Simulation summary

Within PET-OMAD-S (machine-learned potential), Ni4GeSn [P-6m2, #187] is found to have a mean atomic volume of 12.5 Å^3/atom. Within DFT-PBE, Heusler MgNi2In [Fm-3m] (+0.75% biaxial strain in the (001) plane) is found to have a mean atomic volume of 14.9 Å^3/atom. Within DFT-PBEsol, LiZnNbO4 [P4_122, #91] is found to have a mean atomic volume of 11.0 Å^3/atom. Experimentally, it has a volume of 11.07 Å³/atom (293 K, diffraction). ZrSiC2 [P6_3mc, #186] was studied in SevenNet-0 (machine-learned potential), where its mean atomic volume equals 13.2 Å^3/atom. Within rev-vdW-DF2, pyrite-type PtBi2 [Pa-3] is found to have a mean atomic volume of 27.0 Å^3/atom. Experiment gives PtBi2 (Pa-3) a volume of 25.08 Å³/atom (diffraction). PtAuRuAl [Pmmm, #47] (pressurized to 9 GPa) was studied in CHGNet 0.3.0 (machine-learned potential), where its mean atomic volume equals 14.7 Å^3/atom. Co3Au [Pm-3m, #221] (+4.5% strain applied along the [111] axis) was studied in EAM (force field), where its mean atomic volume equals 12.9 Å^3/atom. Within SevenNet-l3i5 (machine-learned potential), delta-MoN [P6_3mc, #186] is found to have a mean atomic volume of 10.3 Å^3/atom. Measurements on it find a volume of 10.01 Å³/atom (diffraction). Within DFT-r2SCAN, NbMo5N6 [C2/m, #12] (+3% strain applied along the [001] axis) is found to have a mean atomic volume of 10.3 Å^3/atom. Within DFT-r2SCAN, MnFe [P4/mmm, #123] (remark: doubtful) is found to have a mean atomic volume of 10.2 Å^3/atom. Within SevenNet-l3i5 (machine-learned potential), Mn2Ag4GaSi [R-3m] is found to have a mean atomic volume of 16.6 Å^3/atom. Ti5CN4 [I4/m, #87] (+1.6% (001) biaxial strain) was studied in DFT-r2SCAN, where its mean atomic volume equals 9.9 Å^3/atom.